As measured, ZnSe (F-43m) has a volume of 22.55 Å³/atom (diffraction). With HSE06, we obtain for ZnSe [#225] a volume per atom of 18.9 Å³ per atom.
Calculations on Rb2MgCrH6 [#164] with LDA yield a volume per atom of 14.7 Å³ per atom.
Calculations on CrIr2Rh [#119] with r²SCAN yield a volume per atom of 13.7 Å³ per atom.
Calculations on ordered In0.5Al0.25Ga0.25P0.5As0.5 [#3] with PET-OMAD-S (machine-learned potential) yield a volume per atom of 24.0 Å³ per atom.
With r²SCAN, we obtain for Sr3In2As4 [#12] a volume per atom of 30.8 Å³ per atom.
Calculations on Ti2NbWCu2 [P4mm] with AM05 yield a volume per atom of 14.7 Å³ per atom.
With vdW-DF3-opt2, we obtain for V9MoW [#8] a volume per atom of 13.6 Å³ per atom.
Calculations on NbVAu [Cmmm] with PBEsol yield a volume per atom of 15.8 Å³ per atom.